Calculated properties

According to LDA, IrPd2NiGe2 [P-4m2] (-1.6% uniaxial strain along [001]) has a density of electronic states g(E) within roughly 0.2 eV on either side of the Fermi level of 0.396 states/eV per atom.
According to PBE, tetragonal CaMgNCl [#119] has a heat of formation of -1.10 eV/atom.
At the GFN1-xTB (tight binding) level, orthorhombic ordered Sn0.4Si0.1Ge0.5 [#44] ((001) in-plane biaxial strain of +3%) shows an average volume per atom of 27.7 Å³ per atom.
According to r²SCAN, SnO2 [P42/mnm] (on the lattice of RuO2) has a lowest optical-branch frequency at the BZ center (negative for an imaginary mode) of -158.9 cm^-1.
At the PBEsol level, rhombohedral CsAsF6 (cesium hexafluoroarsenate) [#148] (lattice parameters set to RbAsF6 values) shows a theoretical VBM–CBM gap of 5.45 eV.
At the PBEsol level, monoclinic Pr2Ta2O9 [#12] shows a maximum local spin moment of 1.145 Bohr magnetons.
At the PBE level, trigonal LaLuO3 (lanthanum lutetium oxide) [#156] (remark: doubtful: it includes the strain energy of another functional's geometry) shows a heat of formation of -3.34 eV/atom.
At the MACE-MPA-0+D3(BJ) (machine-learned potential) level, rhombohedral In4GaAl2P7 [#160] shows a bulk modulus K of 82 GPa.
According to PBE, orthorhombic Pb2ZrTiO6 (PZT 50/50) [#25] (-1% uniaxial deformation along [001]) has a lattice parameter along the a axis of 4.045 Å, a cell length b of 8.005 Å, a cell parameter along the c axis of 4.407 Å, a density of 7.557 g cm⁻³, a mean NN distance of 2.046 Å and a smallest first-neighbour distance of lead of 2.489 Å.
At the PET-OMAD-S (machine-learned potential) level, trigonal Ta2W3C2N3 [#156] ((0001) in-plane biaxial strain of -0.5%) shows a strain energy per atom of 1.139 meV per atom and an avg. in-plane stress (+ = tension) of -3.532 GPa.
According to PBE, orthorhombic Ag5CuSn2 [#25] (-3% uniaxial deformation along [100]) has a density of electronic states g(E) within roughly 0.2 eV on either side of the Fermi level of 0.286 states/eV per atom, a strain energy per atom of 3.566 meV per atom and a uniaxial stress (+ tensile, − compressive) of -1.982 GPa.
In experiments on Mg0.5Zn0.5O (alloy, P63mc), the band gap is 4.5 eV (film). According to B3LYP, trigonal ordered Mg0.5Zn0.5O [#156] has a theoretical minimum direct band gap of 3.751 eV.
As measured, Y2Si2O7 (C2/m) has a volume of 12.91 Å³/atom (100 K, diffraction). At the PBE level, β-Y2Si2O7 [C2/m] shows an average volume per atom of 13.3 Å³ per atom.
According to LDA, trigonal ScB5N6 [#156] (remark: doubtful: it includes the strain energy of another functional's geometry) has a heat of formation of -1.06 eV/atom.
At the PBE level, a two-dimensional (2D) nanosheet of TiSnS4 (uniaxial Δa/a0 = +1.5%, with a the shortest lattice vector) shows a lattice parameter along the a axis of 3.602 Å, a cell length b of 6.274 Å, a mean NN distance of 2.490 Å, a thickness d from the bottommost to the topmost atom of 2.889 Å, a smallest first-neighbour distance of titanium of 2.464 Å and a longest Ti bond length in the first coordination shell of 2.492 Å.
Experiment gives InAs (F-43m) a volume of 27.79 Å³/atom (diffraction). According to GFN1-xTB (tight binding), rocksalt indium arsenide [#225] has an average volume per atom of 19.5 Å³ per atom.
According to PBE, tetragonal SrGaSi2 [#123] (at p = 0.5 GPa) has a density of electronic states g(E) within roughly 0.2 eV on either side of the Fermi level of 0.527 states/eV per atom.
At the MACE-MPA-0 (machine-learned potential) level, orthorhombic NaLaHf2Se6 [#38] shows a lowest optical-branch frequency at the BZ center (negative for an imaginary mode) of -45.09 cm^-1.
At the PBE level, tetragonal InTaN2F2 [#115] (remark: without LO-TO splitting) shows an ω_max(Γ) of 578 cm^-1.
In the lab, CaB2SnO6 (R-3) at ambient pressure shows a volume of 10.96 Å³/atom (diffraction). At the rSCAN level, nordenskiöldine (CaB2SnO6) (at p = 12 GPa) shows an average volume per atom of 10.1 Å³ per atom.
At the Stillinger-Weber (force field) level, a two-dimensional (2D) nanosheet of WSSe (-1.6% equibiaxial in-plane strain) shows a strain energy per atom of 7.431 meV per atom and an avg. in-plane σ2D (tension > 0) of -2.590 N/m.
At the PBE+D3(BJ) level, trigonal CaB2I8 [#164] shows a conduction-band effective mass of 0.38 mₑ.
At the PBE level, orthorhombic RbCaI3 [#62] shows a theoretical VBM–CBM gap of 3.58 eV.
At the r²SCAN level, AgRu3 [Pm-3m] shows a density of electronic states g(E) within roughly 0.2 eV on either side of the Fermi level of 0.810 states/eV per atom, an average Fermi velocity of 4.986 10⁵ m/s, a degree of spin polarisation around EF of -3.51 % and a maximum local spin moment of 1.256 Bohr magnetons.
At the r²SCAN level, orthorhombic WGeSi [#38] (+2% uniaxial deformation along [010]) shows a lattice parameter along the a axis of 9.235 Å, a cell length b of 4.717 Å, a cell parameter along the c axis of 7.959 Å, a density of 10.90 g cm⁻³, a mean NN distance of 2.609 Å and a smallest first-neighbour distance of germanium of 2.592 Å.
According to PBE, orthorhombic Rb6SbPTe8 [#38] has a hole effective mass (harmonic mean over directions) of 1.536 mₑ.
At the PBEsol level, tetragonal HfZrCrN3 [#107] shows a density of 9.285 g cm⁻³, a mean NN distance of 2.111 Å, a lattice parameter along the a axis of 3.144 Å, a cell parameter along the c axis of 13.16 Å and an average Cr-site bond length (6 nearest neighbors) of 2.200 Å.
Experimentally, Sb2S3 (Pnma) has a smallest direct gap of 1.72 eV (single crystal, optical absorption). At the r²SCAN level, trigonal Sb2S3 (antimony trisulfide) [#164] shows a theoretical minimum direct band gap of 0.513 eV.
At the PBE level, orthorhombic Sr3Ru2SnO9 [#65] shows a longest Sn bond length in the first coordination shell of 2.054 Å.
At the TPSS level, PbSi5C5Sn [P3m1] (on the lattice of GeSi5C5Sn) shows a density of electronic states g(E) within roughly 0.4 eV on either side of the Fermi level of 0.186 states/eV per atom.
According to r²SCAN, GeSi2C2Sn [Imm2] (at 9 GPa) has a lattice parameter along the a axis of 3.143 Å, a cell length b of 3.491 Å, a cell parameter along the c axis of 15.49 Å, a density of 5.304 g cm⁻³, a mean NN distance of 1.985 Å and a smallest first-neighbour distance of carbon of 1.871 Å.
According to PBEsol, tetragonal Ge2PbSiN4 [#82] has an average volume per atom of 13.3 Å³ per atom.